Simulation summary

Na2MnCl4 [Pbam], (010) surface, 12.0 Å film
functional: GGA-PBE
net magnetic moment: 0.71 μB/atom

Cr3 Se4 (001) [C2/m], 16.8 Å thick film
functional: DFT-LDA
net magnetic moment: 1.35 μB/atom

Fe3PdN [Pm-3m]
functional: WC
net magnetic moment: 1.64 μB/atom

LaMn2Si2 [I4/mmm]
functional: GGA-PBE
net magnetic moment: 0.71 μB/atom
measured: net moment = 0.688 μB/atom (give or take 0.08, the ferromagnetic component of a canted order, at 3 K, by neutron diffraction, on a powder)

α-Sr2VO4 [I4/mmm], (001) surface, 12.6 Å film
functional: r²SCAN
net magnetic moment: 0.14 μB/atom

Fe1 Mn1 V2 [P4/mmm]
functional: DFT-LDA
net magnetic moment: 0.09 μB/atom

NiV2O6 [C2/m]
functional: rev-vdW-DF2
net magnetic moment: 0.22 μB/atom

Cd1 Mn1 O7 V2 [C2]
functional: r²SCAN
remark: not the ground state
net magnetic moment: 0.45 μB/atom

CoCu [C2/m], (100) surface, 12.3 Å film
functional: GGA-PBE
net magnetic moment: 0.82 μB/atom

KEuAu2Al2 [Cm]
functional: GGA-PBE
net magnetic moment: 1.16 μB/atom

Ga1 O3 Ti1 [R3c]
functional: GGA-PBE
net magnetic moment: 0.20 μB/atom

Ni3 Pt1 (110) [P4/mmm], 7.4 Å thick film
functional: GGA-PBEsol
net magnetic moment: 0.58 μB/atom